{"compound": "Fe3Al2Ge", "space_group": "P-3m1, No. 164", "method": "DFT (r2SCAN)", "bulk modulus [GPa]": 116}
{"compound": "In2Ga3As3S3", "space_group": "Pmm2, No. 25", "method": "DFT (r2SCAN)", "density [g/cm³]": 4.61, "energy above competing phases [meV/atom]": 27, "cohesive energy [eV/atom]": 3.36}
{"compound": "DyCd", "space_group": "Pm-3m", "system": "(211) surface", "method": "DFT (r2SCAN)", "work function [eV]": 3.40}
{"compound": "CaPdZn(210) surface", "space_group": "Pnma, No. 62", "method": "DFT (r2SCAN)", "work function [eV]": 3.20}
{"compound": "Hf2Ni3", "space_group": "I4/mmm", "method": "r2SCAN+rVV10", "width of the hyperbolic range of photon energy [eV]": 0.00, "chroma C*": 4, "lightness L*": 73, "redness a*": -4, "yellowness b*": 1, "least plasma energy over polarisations [eV]": 3.01}
{"compound": "Cu2HgSiTe2Se2", "space_group": "Fmm2, No. 42", "method": "DFT (r2SCAN)", "formation energy [eV per atom]": -0.23}
{"compound": "Y4Sb3Te", "space_group": "Pmmm, No. 47", "method": "DFT (PBEsol)", "density [g/cm³]": 6.18, "energy above competing phases [meV/atom]": 1, "states at Fermi level [per eV per atom]": 0.25}
{"compound": "BaCu2As4(115) surface", "space_group": "Fddd, No. 70", "method": "DFT (r2SCAN)", "surface energy [J/m²]": 0.48}
{"compound": "CrF3", "space_group": "R-3c", "method": "r2SCAN+U", "magnetic moment [μB per atom]": 0.00}
{"compound": "orthorhombic InS", "space_group": "Pnnm, No. 58", "method": "r2SCAN's bands fitted to HSE06's (with spin-orbit coupling)", "band gap of the bands used, in HSE06 with spin-orbit coupling [eV]": 1.82}
{"compound": "CdBeSe2", "space_group": "Pna2_1, No. 33", "method": "DFT (r2SCAN)", "formation energy [eV per atom]": -0.83}
{"compound": "Cu5Ag4", "space_group": "I4/mmm, No. 139", "method": "DFT (r2SCAN)", "formation energy [eV per atom]": 0.05}
{"compound": "Sr2Rh3Zn", "space_group": "R-3m, No. 166", "method": "r2SCAN, with independent particles", "film's extinction coefficient k at 193 nm": 1.64, "film's refractive index n at 193 nm": 1.16, "thickness for an optical density of 3 at 193 nm [nm]": 68}
{"compound": "GdIrSi3", "space_group": "I4mm, No. 107", "method": "DFT (r2SCAN)", "volume [Å³ per atom]": 17.2}
{"compound": "Cu3SnP7", "space_group": "P2_1/m, No. 11", "method": "hybrid DFT (HSE06)", "calculated band gap [eV]": 1.17}
{"compound": "MnPd4", "space_group": "I4/m, No. 87", "method": "Meep, on r2SCAN", "wire-grid extinction ratio at 248 nm [dB]": 20.5, "wire-grid transmittance at 248 nm [%]": 45}
{"compound": "NbMoSe4", "space_group": "P-6m2, No. 187", "system": "gap: HSE06, wavelength: 450, period: 100, width: 30, height: 150", "method": "Meep, on r2SCAN", "wire-grid extinction ratio at 450 nm [dB]": 23.9, "wire-grid transmittance at 450 nm [%]": 76}
{"compound": "HgCd2", "space_group": "I4/mmm, No. 139", "method": "DFT (r2SCAN)", "bulk modulus [GPa]": 49}
{"compound": "PtGeS", "space_group": "Pca2_1, No. 29", "method": "hybrid DFT (HSE06)", "calculated least direct gap [eV]": 2.01}
{"compound": "SmBiO4", "space_group": "I4_1/a, No. 88", "method": "hybrid DFT (HSE06)", "formation energy [eV per atom]": -1.98}
{"compound": "orthorhombic GeTe", "method": "strained cells' levels (r2SCAN, without spin-orbit coupling)", "electrons' deformation potential [eV]": 3.8}
{"compound": "CuHg2GaS4", "space_group": "I-4", "method": "DFT (r2SCAN)", "density [g/cm³]": 6.26, "energy above competing phases [meV/atom]": 17, "cohesive energy [eV/atom]": 2.89}
{"compound": "beta-Li3PO4", "method": "DFT (r2SCAN)", "formation energy [eV per atom]": -2.59, "experimental value": "formation enthalpy = -2096 kJ/mol (powder, 298.15 K, evaluated thermochemical data)"}
{"compound": "Sr2Ho3Se6(131) surface", "space_group": "C2/m, No. 12", "method": "r2SCAN+rVV10", "work function [eV]": 2.66}
{"compound": "HfTaFe4(0001) surface", "space_group": "P-3m1, No. 164", "method": "r2SCAN+rVV10", "surface energy [J/m²]": 3.01}
{"compound": "MnNb3S6", "space_group": "P6_322, No. 182", "method": "G₀W₀@PBEsol", "lifetime of electrons at 2 eV by G0W0 from PBEsol [fs]": 5.4, "inelastic mean free path of electrons at 2 eV by G0W0 from PBEsol [nm]": 0.8, "inelastic mean free path of electrons at 5 eV by G0W0 from PBEsol [nm]": 0.7, "lifetime of holes at 2 eV by G0W0 from PBEsol [fs]": 5.3, "inelastic mean free path of holes at 2 eV by G0W0 from PBEsol [nm]": 0.9, "ratio of majority to minority electrons' paths at 2 eV by G0W0 from PBEsol": 2.28}
{"compound": "SrAl9ZrO15(BO3)", "space_group": "P6_3/m, No. 176", "method": "DFT (r2SCAN)", "volume [Å³ per atom]": 9.4}
{"compound": "MgNi2-type ZrFe2", "method": "DFT (r2SCAN)", "shear modulus [GPa]": 82, "Young's modulus [GPa]": 205, "experimental value": "ZrFe2 (Fd-3m): shear modulus = 75.6 GPa (longitudinal and transverse sound velocities), Young's modulus = 186 GPa (polycrystal, sound velocities)"}
{"compound": "β-YF3", "method": "DFT (r2SCAN)", "formation energy [eV per atom]": -4.49, "experimental value": "formation enthalpy = -1718 kJ/mol (at 298 K)"}
{"compound": "ScAlO3", "space_group": "P63cm", "system": "temperature: 300", "method": "DFT (PBEsol)", "lattice thermal conductivity in its best direction at 300 K by the Boltzmann equation in PBEsol [W/(m K)]": 17.39, "mean lattice thermal conductivity with one isotope of each element at 300 K by the Boltzmann equation in PBEsol [W/(m K)]": 16.65, "share of the heat-carrying phonons' scattering that is by four-phonon collisions at 300 K by the Boltzmann equation in PBEsol [%]": 3.3, "free path beyond which half of the heat is carried at 300 K by the Boltzmann equation in PBEsol [nm]": 59.4, "lattice thermal conductivity along a at 300 K by the Boltzmann equation in PBEsol [W/(m K)]": 16.04, "lattice thermal conductivity along b at 300 K by the Boltzmann equation in PBEsol [W/(m K)]": 16.04}
{"compound": "Ba2Cu(AsO4)2", "space_group": "C2/m, No. 12", "method": "DFT (r2SCAN)", "largest atomic moment [μB]": 0.67, "magnetisation [T]": 0.00, "lead of parallel spins over the best other order [meV per magnetic atom]": -14}
{"compound": "AgHg2InTe4", "space_group": "I-42m", "method": "Boltzmann equation in r2SCAN", "share of the lattice thermal conductivity that is tunnelling between modes in r2SCAN at 300 K [%]": 9.14, "mean width of the phonons, as a share of their frequency, in r2SCAN at 300 K [%]": 6.1}